First-principles data

With GGA-PBEsol, we obtain for Mg2Cd2S3Se (Pmm2) a lowest optical phonon frequency at Γ (imaginary shown as negative) of 47.52 cm^-1, a strong optical absorption onset E$_{onset}$ at 10 μm⁻¹ of 3.278 eV, a reflectance at 589 nm of 21.08 %, a refractive index at 589 nm of 2.675, an absorption index k at 589 nm of 0.227 and a refractive index at 193 nm of 2.102. With r2SCAN+D3(BJ), we obtain for germanium phosphide (Cmc2$_1$) a volume per atom of 22 Å^3/atom. Experiment gives GeP (C2/m) a volume of 20.75 Å³/atom (90 K, diffraction). With DFT-LDA, we obtain for Zr$_5$Si$_4$ (R$\bar{3}$m) (biaxial ε$_∥$ = +2.25%, (0001) plane) a calculated bandgap of 0.0 eV. With MACE-MPA-0 (machine-learned potential), we obtain for Fe3GaSn2 (P6/mmm) (remark: not the ground state) a formation energy from the elements of 0.0 eV atom⁻¹. Calculations on CrTiHf$_2$N$_4$ (Pmm2) (biaxial ε$_∥$ = +0.8%, (100) plane) with SevenNet-l3i5 (machine-learned potential) yield an energy difference ΔE with respect to the unstrained lattice of 1.520 meV per atom and a mean in-plane stress σ$_∥$ (positive = tensile) of 2.853 GPa. With rVV10, we obtain for ZrTi4S10 (P-3m1) a bulk modulus of 41 GPa. With GGA-PBEsol, we obtain for Mn$_2$Na$_2$NiO$_6$ (R3) a volume per atom of 11 Å^3/atom. Calculations on MgRh6Cu (C2/m) with GGA-PBEsol yield a density of electronic states g(E) within roughly 0.2 eV on either side of the Fermi level of 0.987 states/eV per atom. With MACE-MPA-0 (machine-learned potential), we obtain for Al$_2$La$_6$O (Fm$\bar{3}$m) a lowest optical phonon frequency at Γ (imaginary shown as negative) of 19.99 cm^-1. Calculations on rutile-type iridium oxide (shear strain of +3.38% between the [100] and [001] directions) with vdW-DF-C09 yield a density of electronic states g(E) within roughly 0.2 eV on either side of the Fermi level of 0.473 states/eV per atom, an energy difference ΔE with respect to the unstrained lattice of 4.124 meV per atom and a τ of 3.655 GPa. With HSE, we obtain for Mn5HgS4Se2 (P3m1) (on the lattice of Cd5HgS4Se2) a maximum spin magnetic moment on a single atom of 4.591 μ_B. With PET-MAD-S 1.6 (machine-learned potential), we obtain for ordered Mg$_{0.25}$Cd$_{0.25}$Hg$_{0.5}$S (P4mm) a formation energy from the elements of -0.6 eV atom⁻¹. Calculations on Mn$_2$Gd$_2$O$_7$ (C2/m) (-3.6% uniaxial deformation along [100], cell otherwise fixed) with r²SCAN yield a total magnetic moment per atom of 1.8 μB per atom. Calculations on Mn$_2$HfAs$_2$ (I4/mmm) (biaxial ε$_∥$ = +1%, (110) plane) with DFT-LDA yield a density of electronic states g(E) within roughly 0.2 eV on either side of the Fermi level of 0.842 states/eV per atom, an energy difference ΔE with respect to the unstrained lattice of 2.228 meV per atom and a mean in-plane stress σ$_∥$ (positive = tensile) of 2.480 GPa. With HSE, we obtain for Ag3POSe3 (Cm) a cell parameter a of 9.078 Å, a lattice constant b of 7.974 Å, a lattice constant c of 6.963 Å, a ρ of 5.376 g/cm^3, a nearest-neighbor distance averaged over all atoms of 2.159 Å and a cell angle beta (conventional cell) of 131.9 degrees. With GGA-PBEsol, we obtain for RuCr$_8$ (I4/mmm) (biaxial ε$_∥$ = +1.5%, (001) plane) a density of electronic states g(E) within roughly 0.2 eV on either side of the Fermi level of 1.021 states/eV per atom, an energy difference ΔE with respect to the unstrained lattice of 8.620 meV per atom and a mean in-plane stress σ$_∥$ (positive = tensile) of 7.966 GPa. With GGA-PBEsol, we obtain for Co$_2$CaGe$_2$ (I4/mmm) (constrained to the CaCo$_2$Sn$_2$ lattice) a total magnetic moment per atom of 0.1 μB per atom. With r2SCAN+D3(BJ), we obtain for NbTa$_2$S$_6$ (P$\bar{3}$1m) a density of electronic states g(E) within roughly 0.2 eV on either side of the Fermi level of 0.534 states/eV per atom. With PBEsol+DMFT, we obtain for HfZrNb2N4 (P3m1) a largest long-lived d-shell local moment in the paramagnetic state of 0.090 μ_B, a max. instantaneous d moment of 1.680 μ_B and a quasi-particle mass in units of the bare band mass of 1.049. Calculations on cobalt disilicide (C2/m) with PET-OMat-S (machine-learned potential) yield a relative energy E$_{rel}$ (reference: I4/mcm structure) of -11.07 meV per atom. With PET-OMat-S (machine-learned potential), we obtain for Ga$_4$In$_3$PAs$_6$ (R3m) a lowest optical phonon frequency at Γ (imaginary shown as negative) of 28.18 cm^-1. Calculations on C$_4$H$_7$BrINTe$_2$ (Cc) (+2% uniaxial deformation along [001], cell otherwise fixed) with HSE yield an energy difference ΔE with respect to the unstrained lattice of 0.169 meV per atom and a uniaxial stress σ (positive in tension) of 0.119 GPa. With MACE-MPA-0 (machine-learned potential), we obtain for Cr2GeN (P63/mmc) a modulus of rigidity (Hill average) of 66.50 GPa, an E$_{Hill}$ of 170.0 GPa, an elastic tensor component C$_{11}$ of 205.4 GPa, an elastic tensor component C$_{12}$ of 61.45 GPa, an elastic tensor component C$_{13}$ of 72.70 GPa and an elastic tensor component C$_{33}$ of 364.9 GPa. Calculations on W2B3 (Cmcm) with r²SCAN yield a formation energy from the elements of -0.2 eV atom⁻¹. With GGA-PBEsol, we obtain for imiterite (HgAg$_2$S$_2$) (P2$_1$/c) a calculated bandgap of 0.5 eV. With LAK, we obtain for ZrTlAg$_3$S$_4$ (P$\bar{4}$3m) (+1% (001) biaxial strain, out-of-plane dimension fixed) a calculated lowest direct bandgap of 2.812 eV. With rVV10, we obtain for C$_{18}$H$_{10}$S$_4$ (P$\bar{1}$) (remark: doubtful) a hole effective mass (harmonic mean over directions) of 1.590 m_e. Calculations on AlRhNbLi (F$\bar{4}$3m) with r²SCAN yield a VRH Poisson's ratio of 0.263, a polycrystalline longitudinal sound velocity of 6.515 km/s, a transverse elastic wave velocity in the polycrystal of 3.694 km/s and a θ$_D$ from elastic constants of 503.2 K. Calculations on HfFr$_2$Cl$_6$ (P$\bar{3}$m1) with GGA-PBEsol yield a formation energy from the elements of -2.0 eV atom⁻¹. With GGA-PBEsol, we obtain for AlRh$_2$Mn (P4/mmm) a total magnetic moment per atom of 1.0 μB per atom. With PET-OMat-S (machine-learned potential), we obtain for Mn2Fe3Al (P4/mmm) (remark: without LO-TO splitting) a top zone-centre optical mode of 356 cm^-1. With MACE-MPA-0 (machine-learned potential), we obtain for AgPd$_2$Ca$_2$ (C2/c) a volume per atom of 23 Å^3/atom.